Calculated properties

Experiment gives Ba2LuRuO6 (Fm-3m) an ordered moment of 2.43 μB (for Ru, with the magnetic form factor of Zr⁺, at 5 K, by neutron diffraction, on a powder). HSE12 gives double perovskite Ba2LuRuO6 (started as P-1) (remark: not the ground state) a largest spin moment on one atom of 2.194 μB. LAK gives intermetallic Zr2V3Cr in No. 166 (remark: doubtful: it includes the strain energy of another functional's geometry) a formation energy of 0.15 eV per atom. PET-OMAD-S (machine-learned potential) predicts that Zr3Ga3Al2 in Pmmm has a lowest optical phonon at the zone centre (negative if imaginary) of 90.52 cm⁻¹. r²SCAN+rVV10 gives Cu3As2O8 in P-1 (remark: not the ground state) a largest spin moment on one atom of 0.721 μB. BEEF-vdW gives Ti4VN4 in I4/m a formation energy of -1.47 eV per atom. PET-OMAD-S (machine-learned potential) gives LiNiO6I in No. 149 a shear modulus (Hill average) of 28.15 GPa, a Young's modulus (Hill average) of 74.39 GPa, an elastic constant C11 of 223.4 GPa, an elastic constant C12 of 88.73 GPa, an elastic constant C13 of 18.23 GPa and an elastic constant C33 of 66.36 GPa. HSE06 predicts that a 2D sheet of hafnium zirconium titanium selenide (HfZrTi2Se8) (+1% uniaxial strain in its plane, at right angles to a shortest lattice vector) has an electron affinity of 5.17 eV. HSE06 gives Mg3Hg2Se5 in I-4m2 a mean electron effective mass of 0.15 electron masses. r²SCAN+rVV10 gives TlSbSe in No. 8 a formation energy of -0.21 eV per atom. LDA gives intermetallic Pd9Ni2Au in No. 123 (at 6 GPa) a density of states within about 0.4 eV of the Fermi level of 1.506 states/eV per atom, a spin polarisation near the Fermi level of -27.53 % and a largest spin moment on one atom of 0.777 μB. Experimentally, ScVO4 (I41/amd) has an optical gap of 3.49 eV (77 K, lowest band of the luminescence excitation spectrum). PBEsol predicts that zircon-type ScVO4 in No. 141 has a calculated smallest direct gap of 2.579 eV. PBEsol gives LiCrTe2 in P-3m1 (remark: without LO-TO splitting) a highest zone-center phonon frequency of 275 cm⁻¹.